Bi2 I2 Mg1 (R-3m, rhombohedral)
functional: r2SCAN+rVV10
magnetic moment: 0.00 μB/atom

NaCa2AgSb2 (Pmc21)
functional: HSE06 hybrid DFT
magnetic moment: 0.00 μB/atom

Mo1 Sb2 Ti1 Zr2 (P-4m2, tetragonal)
functional: DFT (PBEsol)
magnetic moment: 0.00 μB/atom

potassium tetrafluoronickelate (I4/mmm, tetragonal)
functional: r2SCAN+U
magnetic moment: 0.00 μB/atom

Li8Pb5 (I4/mmm)
functional: DFT (PBEsol)
magnetic moment: 0.00 μB/atom

Al1 Ge1 Mg1 (P4/nmm, tetragonal)
functional: r2SCAN meta-GGA
magnetic moment: 0.00 μB/atom

Br2 In1 Na1 (Cmcm, orthorhombic)
functional: r2SCAN+rVV10
magnetic moment: 0.00 μB/atom

Sc2CN (R-3m)
functional: r2SCAN meta-GGA
remark: the magnetic order is undecided
magnetic moment: 0.08 μB/atom

bismuth(III) phosphate (I4<sub>1</sub>/amd, tetragonal)
functional: r2SCAN+rVV10
magnetic moment: 0.00 μB/atom

Pb3Te2Br2 (C2/m)
functional: r2SCAN+rVV10
magnetic moment: 0.00 μB/atom

As2 Ba1 Mg2 O8 (R-3, rhombohedral)
functional: r2SCAN meta-GGA
magnetic moment: 0.00 μB/atom

KCrSe2 (R-3m)
functional: r2SCAN meta-GGA
remark: the magnetic order is undecided
magnetic moment: 0.75 μB/atom
lab value: saturation moment per atom = 0.6825 μB (in a saturating field, 2 K, vibrating-sample magnetometry)

Mg1 S4 Tl2 Zr1 (C2/c, monoclinic)
functional: r2SCAN meta-GGA
magnetic moment: 0.00 μB/atom

Ag1 Bi1 Hg1 I6 (C2, monoclinic)
functional: r2SCAN+rVV10
magnetic moment: 0.00 μB/atom

Cu1 I1 Te1 Zn1 (Pmm2, orthorhombic)
functional: DFT (PBE)
magnetic moment: 0.00 μB/atom

La1 Mg2 Sb2 (P-3m1, trigonal)
functional: r2SCAN meta-GGA
magnetic moment: 0.00 μB/atom